Computed values

SnSi5 [Cmc21]
functional: PET-OMAD-S (machine-learned potential)
Hill shear modulus: 36.77 GPa
Hill-averaged Young's modulus: 93.18 GPa
isotropic Poisson ratio (VRH): 0.267
HV (empirical estimate): 5.552 GPa
longitudinal wave velocity of the polycrystalline aggregate: 6.163 km/s
polycrystalline transverse sound velocity: 3.474 km/s

CuRh3Al4 [Pmmm]
functional: optB88-vdW
density of states within about 0.2 eV of the Fermi energy: 0.392 states/eV per atom

ZnCd2Se3 [P3m1], uniaxially strained by -1% along [0001]
functional: TASK
calculated band-gap energy: 2.04 eV
measured: unstrained ZnCd2Se3 (alloy, P63mc): band gap 1.99 eV (295 K, photoluminescence)

BaAl3Si [I4mm], on the lattice of BaGa3Si
functional: PBEsol
remark: doubtful: two programs disagree under PBEsol
bulk resistivity × MFP, c direction: 45.90 10⁻¹⁶ Ω m²

ordered InP0.2As0.8 [I-4m2], (001) plane strained biaxially by +1.2%
functional: HSE06
calculated band-gap energy: 0.38 eV

MgZn5O6 [P-3m1], -0.5% uniaxial strain along [0001]
functional: rigid-ion Morse (force field)
average volume per atom: 9.1 Å^3/atom

SrMgAg [I4/mmm]
functional: r²SCAN
density of states within about 0.2 eV of the Fermi energy: 0.690 states/eV per atom
direction-averaged Drude plasma frequency: 4.877 eV
in-plane Drude plasma frequency: 5.501 eV
intraband plasma frequency ωp (E ∥ c): 3.293 eV
direction-averaged resistivity scaling figure of merit (ρ0λ): 14.42 10⁻¹⁶ Ω m²
(ρλ)_ab: 11.93 10⁻¹⁶ Ω m²

In2GaAl2N5 [R3m]
functional: PBEsol
remark: doubtful
static k value: 11.2

ZrTiPt2Si2 [P-4m2], -1.5% biaxial strain in the (001) plane
functional: PET-OMAD-S (machine-learned potential)
remark: without LO-TO splitting
highest optical phonon frequency at Γ: 351 1/cm

RhAl3 [Cmcm]
functional: PBEsol
electron-phonon resistivity at 300 K: 12.7 μΩ-cm

IrPdO4 [Cmmm], (001) plane strained biaxially by +1.5%
functional: HSE06
magnetization M: 0.23 Bohr magnetons per atom

Ti6NbMo2Ni3 [Cmmm]
functional: PBEsol
remark: doubtful: it relaxed to a cell whose proportions differ from the given one's by over 8%
formation enthalpy: -0.24 eV/atom

InGa2Al3As4Sb2 [Cm]
functional: rSCAN
remark: doubtful: it includes the strain energy of another functional's geometry
formation enthalpy: -0.40 eV/atom

KAlS2 [P-4m2]
functional: HSE06
calculated lowest direct band-gap energy E_dir: 3.230 eV

GeP [I4mm], in the unit cell of SnP
functional: HSE06
density of states within about 0.2 eV of the Fermi energy: 0.244 states/eV per atom
mean Fermi speed: 13.70 10⁵ m/s

SrAgIn [Imm2], (001) plane strained biaxially by -0.75%
functional: PBEsol
remark: without LO-TO splitting
highest optical phonon frequency at Γ: 141 1/cm

Ba2Cd4P2SbAs [I4mm]
functional: HSE06
calculated band-gap energy: 0.74 eV

ScTlGeBr6 [P312], in the unit cell of ScTlGeCl6
functional: PBEsol
calculated lowest direct band-gap energy E_dir: 2.244 eV

SrAlInSnO6 [R3], (11-20) plane strained biaxially by -1%
functional: r²SCAN
wavenumber of the lowest-lying optical phonon at the Brillouin zone centre (negative if imaginary): 107.5 1/cm
mean clamped-ion dielectric constant: 3.214
isotropically averaged refractive index n(λ → ∞): 1.793

GdSH [P63/mmc]
functional: PBEsol
remark: without LO-TO splitting
highest optical phonon frequency at Γ: 1191 1/cm

alpha-Ti [P63/mmc], (10-10) plane strained biaxially by +1.2%
functional: AM05
average volume per atom: 16.9 Å^3/atom
measured: unstrained Ti (P63/mmc): volume 17.66 Å³/atom (diffraction)

corundum-type In2S3, (11-20) plane strained biaxially by -3%
functional: r²SCAN
wavenumber of the lowest-lying optical phonon at the Brillouin zone centre (negative if imaginary): 64.17 1/cm

TiMo3Ga2C2 [P3m1]
functional: PBEsol
formation enthalpy: -0.40 eV/atom

Sc3Rh2In3 [P-62m]
functional: PBEsol
bulk modulus B: 103 GPa

FrCdICl2 [P4/mmm]
functional: r²SCAN
remark: doubtful: the cell and its end members may not have kept one structure
alloy formation enthalpy from the Pm-3m parent compounds FrCdCl3 and FrCdI3: 42.23 meV/atom

Ir2CuAl [P4mm]
functional: PBEsol
wavenumber of the lowest-lying optical phonon at the Brillouin zone centre (negative if imaginary): 104.4 1/cm

W2GeC [P63/mmc]
functional: r²SCAN
theoretical density: 14.11 g cm⁻³
mean nearest-neighbor separation: 2.272 Å
a-axis lattice constant: 3.174 Å
lattice constant c: 12.20 Å
W-site bond length averaged over the 3 nearest neighbours: 2.138 Å

Na2CuAsSe4 [I-42m]
functional: HSE06
calculated lowest direct band-gap energy E_dir: 1.036 eV

Na2Rh [Fm-3m]
functional: optB88-vdW
average volume per atom: 25.1 Å^3/atom

SrAg2Ga [R-3m]
functional: HISS
bulk modulus B: 42 GPa

HfSiGe2O8 [Cmmm], in the unit cell of HfTiGe2O8
functional: AM05
calculated lowest direct band-gap energy E_dir: 1.520 eV

NbRh2Zn [I4/mmm]
functional: r2SCAN+D3(BJ)+SOC
density of states within about 0.2 eV of the Fermi energy: 0.347 states/eV per atom
mean Fermi speed: 5.950 10⁵ m/s